Computed values

Calculations on CuNb3O8 in P21/c with r2SCAN+rVV10 yield a formation energy of -2.6 eV atom⁻¹.

Calculations on sursassite (Mn2Al3Si3O11(OH)3) with SCAN yield a calculated electronic band gap of 3.5 eV.

With PBEsol, we obtain for HoVO4 in I41/amd a bulk modulus of 145 GPa. In the lab, it shows a bulk modulus of 143 GPa (powder, high-pressure X-ray diffraction in argon).

Calculations on delafossite CuAlO2 in R-3m (on the r2SCAN structure) with PBEsol (remark: on the structure from r²SCAN) yield an electronic part of the relative permittivity (ε_el) of 5.77. In experiments on CuAlO2 (R-3m), the electronic permittivity is 5.1 (single crystal, in the basal plane, fit to refractive-index dispersion from interference fringes).

With PBE, we obtain for Ba2GdNbO6 in I4/m a total (electronic + ionic) dielectric constant of 61. Experiment gives it a static permittivity of 40 (Hakki-Coleman resonator).

Calculations on orthorhombic Cs2CrO4 in No. 62 with r²SCAN yield a formation energy of -2.2 eV atom⁻¹. When Cs2CrO4 (Pnma) is measured, the formation enthalpy is -1429 kJ/mol (orthorhombic).

Calculations on cubanite (CuFe2S3) in No. 62 with optB88-vdW yield a m_spin(Fe) of 2.70 μ_B. When it is measured, the ordered moment is 3.2 μB (for Fe, roughly).

Calculations on monoclinic Fe4Al13 with revTPSS yield a formation energy of -0.3 eV atom⁻¹.

Calculations on B1 YS with rVV10 yield an elastic modulus C33 of 228 GPa, an elastic modulus C44 of 21.0 GPa and an elastic modulus C66 of 21.0 GPa. When it is measured, the C44 is 30 GPa.

Calculations on BiTeI in P3m1 with r2SCAN+rVV10 yield a formation energy of -0.4 eV atom⁻¹. Experiment gives it a formation enthalpy of -82.58 kJ/mol (298 K, EMF data of Aliev and Babanly 2008).

With r²SCAN, we obtain for α-B6O an atomization energy per atom of 6.47 eV atom⁻¹.

Calculations on C49 ZrSi2 with revTPSS yield an elastic modulus C33 of 294 GPa, an elastic modulus C44 of 118 GPa and an elastic modulus C66 of 121 GPa.